Calculated properties

crystal & space group & case & theory & remark & result & experiment \\
\hline
spinel nickel(II) chromite & Fd-3m, no. 227 & - & rSCAN & - & density of states within about 0.4 eV of the Fermi level 0.446 states/eV per atom; spin polarisation near the Fermi level 100 %; largest spin moment on one atom 2.806 μB & NiCr2O4 (Fddd): ordered moment 1.83 μB (for Ni, 2 K, neutron powder diffraction) \\
PbSiP2 & P3m1 & - & PET-MAD-S 1.6 (machine-learned potential) & - & volume 27.7 Å³/atom & - \\
HfTaSi2 & Pmmm, no. 47 & - & GGA-PBEsol & - & volume 16.2 Å³/atom & - \\
Al4PAsSb2 & Cm, no. 8 & - & PBE+D3(BJ) & - & volume 25.1 Å³/atom & - \\
Cd3SeTe2 & I-4m2 & +1.6% biaxial strain in the (001) plane & GGA-PBEsol & - & strain normal to the (001) plane -2.303 % & - \\
K2PtCl6-type rubidium hexachlorotitanate(IV) & - & - & MACE-MPA-0 (machine-learned potential) & - & volume 30.2 Å³/atom & volume 27.13 Å³/atom (diffraction) \\
PbZrO2Se & P4/mmm, no. 123 & - & GGA-PBE & - & mean electron mass 0.14 m_e & - \\
La2YLuO6 & Pm, no. 6 & - & GGA-PBE & doubtful & hole mass (harmonic mean over directions) 7.537 m_e & - \\
Hf2SnGeO8 & Cmmm, no. 65 & biaxial ε_∥ = -0.5%, (001) plane & HSE06@PBE & - & computed band gap 3.83 eV & - \\
BiTaTe4 & P-6m2, no. 187 & under uniaxial strain of -2.25% in the [11-20] direction & DFT-LDA & - & density of states within about 0.2 eV of the Fermi level 0.867 states/eV per atom & - \\
chalcopyrite AgInS2 & I-42d & - & GGA-PBEsol & - & computed smallest direct gap 0.230 eV & band gap 1.87 eV (chalcopyrite, direct) \\
Cu2NCl & C2 & - & r²SCAN & - & computed band gap 0.00 eV & - \\